Calculated properties

Crystal; Symmetry; Case; lab value; Theory; Remark; Result
In2Ga3P3S3; Pmm2; -; -; HSE06; with a line 93% as strong at 340 cm⁻¹; frequency of the strongest infrared line in HSE06 324 cm⁻¹
Sr3Cu2O5; Immm; -; -; r2SCAN+U; -; magnetic moment 0.00 μB/atom
wurtzite BeSe; P63mc; -; -; r2SCAN; -; "shear modulus 56 GPa; Young's modulus 136 GPa"
Rb2Zn3O4; C2/c; -; -; TASK; -; calculated excess of the least direct gap over the band gap in TASK 0.00 eV
CaTi5O11; Pnma; -; -; r2SCAN; -; magnetic moment 0.00 μB/atom
(103)-oriented CaCdZn2Se4 surface; I-42m; -; -; r2SCAN+rVV10; -; surface energy 0.55 J/m2
NaPtGaO4; Imma; -; -; DD-r2SCANH with spin-orbit coupling; -; calculated band gap 4.25 eV
CuIn2AsTe2; Cm; -; -; r2SCAN+rVV10; -; "density 5.88 g/cm³; energy above competing phases 18 meV/atom; cohesive energy 3.24 eV/atom"
beta-NaVO3; -; -; NaVO3 (C2/c): band gap = 3.1 eV (powder, 295 K, diffuse reflectance); r2SCAN; -; calculated band gap 3.37 eV
NaAg2GaF6; P21/c; (010) surface; -; r2SCAN; -; ionization potential 6.99 eV
NaSrHfTaO6; Pc; -; -; HSE06; -; calculated band gap 4.91 eV
ordered Cd0.75Zn0.25S; I-42m; temperature: 300, grain: 20; -; r2SCAN; -; lattice thermal conductivity along c at 300 K by the Boltzmann equation in r2SCAN 8.83 W/(m K)